Simulation summary

A neutral La vacancy (next to 2 S, 1 Sb and 3 Se) in La4SbSe2S (space group Imma) (32-atom cell, from the pure elements) was studied in WC (remark: doubtful: it includes the strain energy of another functional's geometry), where its energy of formation equals 2.87 eV.
Within DFT (r2SCAN), a (101)-oriented surface of ordered Mg1.5Zn0.5Au (space group P4/mmm, tetragonal) (9.4-Å-thick slab) is found to have a near-Fermi-level density of states (DOS, window half-width ≈ 0.2 eV) of 0.372 states/eV per atom.
A (010)-oriented surface of NiRb2S2 (space group Immm, orthorhombic) (10.7-Å-thick slab) was studied in HISS (remark: doubtful: it includes the strain energy of another functional's geometry), where its γ_surf equals 0.68 J m⁻².
A neutral Zr-on-Hf antisite in HfZr3N2 (space group P-3m1) (36-atom cell) was studied in rMS-RPBEl, where its near-Fermi-level density of states (DOS, window half-width ≈ 0.4 eV) equals 0.723 states/eV per atom.
A neutral Pt-on-Cu antisite (site 1 of 6) in Pt2Cu3 (space group Pm) (30-atom cell) was studied in hybrid DFT (HSE06), where its near-Fermi-level density of states (DOS, window half-width ≈ 0.4 eV) equals 0.381 states/eV per atom.
Within hybrid DFT (HSE06), a (11-20)-oriented surface of Al3In2P4Sb (space group R3m, rhombohedral) (8.2-Å-thick slab) is found to have an avg. NN distance rNN of 2.424 Å, a distance between the top and bottom atomic planes of the slab of 7.226 Å and a shortest interatomic distance d_min of 2.317 Å.
Neutral interstitial phosphorus in SrP4 (space group P21/c, monoclinic) (30-atom simulation cell, P-rich chemical potentials) was studied in hybrid DFT (HSE06) (remark: doubtful: it includes the strain energy of another functional's geometry), where its energy of formation equals 1.27 eV.
Within DFT (PBEsol), a (100)-oriented surface of ordered Mg0.2Zn0.8Se (space group I-4, tetragonal) (4.5-Å-thick slab) is found to have a γ_surf of 0.59 J m⁻².
The (110) surface of ZnSnBi2 (space group I-42d) (4.6 Å film) was studied in DFT (LDA), where its IP equals 4.77 eV.
Iron substituting for copper (site 2 of 2) in Cu6Mg6Ca (space group C2/m, monoclinic) (substituted fraction x = 1/12) was studied in hybrid DFT (HSE06), where its near-Fermi-level density of states (DOS, window half-width ≈ 0.4 eV) equals 0.336 states/eV per atom, its spin polarization near the Fermi level equals 0.12 %, its M_tot per cell equals 2.762 μB and its highest spin magnetic moment among all atomic sites equals 3.126 μB.
Within BEEF-vdW, a (100)-oriented surface of PtRb2Te2 (space group Immm, orthorhombic) (10.0-Å-thick slab) (remark: doubtful: it includes the strain energy of another functional's geometry) is found to have a γ_surf of 0.61 J m⁻².
Within hybrid DFT (HSE06), hexagonal FeGe (space group P6/mmm) is found to have a calculated band gap of 0.00 eV. As measured, it has a band gap of 0 eV (hexagonal kagome (CoSn type), metallic, no gap).
Within DFT (PBEsol), a (010)-oriented surface of RhAsP (space group P21/c, monoclinic) (11.8-Å-thick slab) is found to have a γ_surf of 1.56 J m⁻².
Within B1WC, oxygen substituting for chlorine (site 2 of 4) in ordered Ga0.5Al0.5Cl2 (space group P21/c, monoclinic) (substituted fraction x = 1/16) is found to have a calculated largest spacing between adjacent energy levels near the Fermi level of 2.482 eV, a calculated E_gap (HOMO-LUMO) of 1.867 eV, a M_tot per cell of 1 μB and a highest spin magnetic moment among all atomic sites of 0.430 μB.
Ru3NbTaCa (space group I4/mmm, tetragonal) was studied in HSE12s, where its near-Fermi-level density of states (DOS, window half-width ≈ 0.4 eV) equals 0.359 states/eV per atom and its mixing energy relative to CaNb2Ru3 and CaTa2Ru3 in the P4/mmm structure equals 0.661 meV/atom.
Titanium substituting for tantalum in BiTaLi2O6 (space group R3, rhombohedral) (substituted fraction x = 1/4) was studied in hybrid DFT (HSE06) (remark: doubtful: it includes the strain energy of another functional's geometry), where its energy of substitution equals 3.20 eV.
Within rev-vdW-DF2, iron substituting for platinum (site 1 of 4) in Ni3Pt4CoSi8 (space group Pm, monoclinic) (substituted fraction x = 1/8) (remark: doubtful: it includes the strain energy of another functional's geometry) is found to have an energy of substitution of 0.41 eV.
Within HSE12, selenium substituting for indium in wolframite indium niobate (substituted fraction x = 1/4) (remark: doubtful: the result may have an error that comes from the set-up or the analysis) is found to have a highest spin magnetic moment among all atomic sites of 0.253 μB.
Within PET-OMat-S (machine-learned potential), a neutral lanthanum vacancy defect in NiLaGe (space group P63/mmc, hexagonal) (pure-element reservoirs, 24-atom supercell) is found to have an energy of formation of 3.95 eV.
The (10-10) surface of D019 Ti3In (space group P63/mmc) (15.2 Å film) was studied in v2-sregTM, where its near-Fermi-level density of states (DOS, window half-width ≈ 0.2 eV) equals 1.238 states/eV per atom.
Within PET-OMAD-S (machine-learned potential), a (100)-oriented surface of GaCd2AgS4 (space group I-42m, tetragonal) (11.5-Å-thick slab) is found to have a γ_surf of 0.65 J m⁻².
Within r2SCAN+D3(BJ), a (11-20)-oriented surface of Ga2Cu2ScMg (space group P-3m1, trigonal) (4.2-Å-thick slab) is found to have a γ_surf of 1.62 J m⁻².
Within SevenNet-l3i5 (machine-learned potential), Cu3TmBa2O6 (space group P4/mmm, tetragonal) is found to have a wavenumber of the lowest-lying optical phonon at the Brillouin zone centre (negative if imaginary) of 46.25 cm-1.
PbBrI (space group P-62m) was studied in DFT (PBEsol), where its E_form equals -0.91 eV atom⁻¹.